C2I4O2Pt2 (C2/c, no. 15), +1.6% (010) biaxial strain, out-of-plane dimension fixed by rev-vdW-DF2 (remark: doubtful) -> harmonic average of the effective mass of holes over crystal directions 1.999 m0
Sr2YFeO6 (Fm-3m, no. 225) by DFT (PBEsol) -> cell volume per atom 12.8 Å3/atom
Mn3Si (Pm-3n), spins ferromagnetic by DFT-LDA -> density of electronic states g(E) within roughly 0.2 eV on either side of the Fermi level 1.528 states/eV per atom, spin polarisation of the electronic states near the Fermi level 27.28 %, maximum local spin moment 0.442 Bohr magnetons [measured: Mn3Si (Fm-3m): ordered moment = 0.19 μB (single crystal, for Mn, single-crystal neutron diffraction)]
tetragonal urea (CH4N2O) by HSE06+D3 -> theoretical band-gap energy 6.70 eV [measured: optical gap = 6.18 eV (optical data)]
NiPd2CuSn4 (C2/m, no. 12) by HISS -> cell volume per atom 18.7 Å3/atom
anti-Ruddlesden–Popper Ca4As2O (I4/mmm, no. 139), biaxially strained by -1.5% in the (100) plane by HSE06 hybrid DFT -> theoretical lowest direct band-gap energy E_dir 2.146 eV, total energy per atom referenced to zero strain 5.056 meV per atom, average in-plane stress (σxx + σyy)/2 (tensile > 0) -2.344 GPa
Cs2ThBr6 (Fm-3m), on the lattice of Cs2ThI6 by DFT (PBEsol) -> theoretical band-gap energy 4.23 eV
Ag3Rh3Ir6Al4 (Cm, no. 8) by DFT (PBEsol) -> density of electronic states g(E) within roughly 0.4 eV on either side of the Fermi level 0.860 states/eV per atom
In4Bi (P-3m1, no. 164) by TM (remark: doubtful: it includes the strain energy of another functional's geometry) -> energy relative to the C2/m phase 11.61 meV per atom
Cd3MnS3Se (Amm2), -1% biaxial strain in the (001) plane by MACE-MPA-0 (machine-learned potential) -> total energy per atom referenced to zero strain 0.646 meV per atom, average in-plane stress (σxx + σyy)/2 (tensile > 0) -0.401 GPa
Ti2MnFeIr2Al2 (P-4m2) by rVV10 -> cell volume per atom 13.7 Å3/atom
K3Cl2Br (P-3m1, no. 164) by DFT-LDA -> harmonic average of the effective mass of holes over crystal directions 1.670 m0
MnFe8Co2Ni (Pmm2, no. 25), at the lattice parameters of MnFe8Pt2Ni by HSE12 -> theoretical band-gap energy 0.00 eV
VPb2 (Fddd) by SevenNet-l3i5 (machine-learned potential) -> formation energy 0.28 eV per atom
Sn3Pb4SeTe6 (C2/m, no. 12) by PET-OMat-S (machine-learned potential) -> bulk modulus B 39 GPa
RuIr (P-3m1, no. 164), biaxially strained by -2% in the (0001) plane by MACE-MPA-0 (machine-learned potential) -> cell volume per atom 13.8 Å3/atom
MgPbMn2Te4 (R3m, no. 160) by HSE06 hybrid DFT (remark: not the ground state) -> net spin moment 1.25 μB per atom
Lu6Zn4CdSi (Cmmm, no. 65), at the lattice parameters of Sc6Zn4CdSi by PET-MAD-S 1.6 (machine-learned potential) -> shear modulus (VRH average) 40.36 GPa, VRH-averaged elastic modulus E 106.6 GPa, Poisson's ratio (Voigt–Reuss–Hill average) 0.321, polycrystalline longitudinal sound velocity 3.794 km s⁻¹, isotropic aggregate VS 1.949 km s⁻¹, Debye temperature ΘD from the average sound velocity 243.9 K
HfMgTi2Bi2 (I4mm, no. 107) by DFT (PBEsol) -> shear modulus (VRH average) 26.30 GPa, VRH-averaged elastic modulus E 70.96 GPa, stiffness matrix element C11 110.2 GPa, stiffness matrix element C12 65.40 GPa, stiffness matrix element C13 52.60 GPa, stiffness matrix element C33 146.2 GPa
Ca2NiPtO6 (P-3m1, no. 164) by DFT (PBEsol) (remark: without LO-TO splitting) -> highest Γ-point phonon frequency 682 cm-1
Zn2Gd (Fd-3m, no. 227), uniaxially strained by +2% along [110], zero transverse strain by DFT (PBEsol) -> average nearest-neighbour interatomic distance 2.857 Å, shortest Zn–neighbor distance in the first coordination shell 2.696 Å, longest Zn–neighbour distance in the first coordination sphere 2.750 Å
Pt4CoCuAl6 (I4/mmm, no. 139), biaxially strained by +0.5% in the (001) plane by TASK -> density of electronic states g(E) within roughly 0.4 eV on either side of the Fermi level 0.307 states/eV per atom
TaW2SnS8 (P3m1, no. 156), [11-20] axis strained uniaxially by +1% by r²SCAN+D3(BJ) -> cell length a 3.306 Å, lattice constant c 24.51 Å, volumetric mass density 6.569 g/cm³, average nearest-neighbour interatomic distance 2.460 Å, shortest Sn–neighbor distance in the first coordination shell 2.516 Å, longest Sn–neighbour distance in the first coordination sphere 2.524 Å
wurtzite HgTe by optB88-vdW -> cell volume per atom 37.7 Å3/atom [measured: HgTe (F-43m): volume = 33.70 Å³/atom (diffraction)]